First-principles data

Q: What does r2SCAN meta-GGA give for a (11-1)-oriented surface of ordered In0.75Al0.25N (space group Cm)?
A: The surface energy is 1.51 J/m^2.

Task: estimate the RPBE result for ZrNb3C4 (space group R-3m) (compare: mixture).
Answer: Eg (RPBE) 0.00 eV

Q: What does r2SCAN+U give for O9V4Zn2 (space group P-1)?
A: The shear modulus is 80 GPa and the Young modulus is 213 GPa.

Task: estimate the HSE06 hybrid DFT result for BaI2·2H2O (space group C2/c).
Answer: calculated band gap 4.81 eV

Q: What does HSE06 hybrid DFT give for Ba2H6Mg (space group P-3m1)?
A: The calculated band gap is 3.88 eV.

In experiments on Y2Al3Si2 (C2/m), the volume is 19.11 Å³/atom (293 K, diffraction).
Task: estimate the r2SCAN meta-GGA result for Y2Al3Si2 (space group C2/m).
Answer: average volume per atom 19.0 Å3/atom

Task: estimate the diffusion Monte Carlo on cohesion (with LDA's fixed nodes, against r2SCAN+rVV10) result for rock-salt strontium telluride (space group Fm-3m).
Answer: change in cohesive energy on going from DFT to diffusion QMC -0.16 eV per atom

Task: estimate the r2SCAN meta-GGA result for Mg2N3Sb (space group C2/m).
Answer: E_form -0.53 eV per atom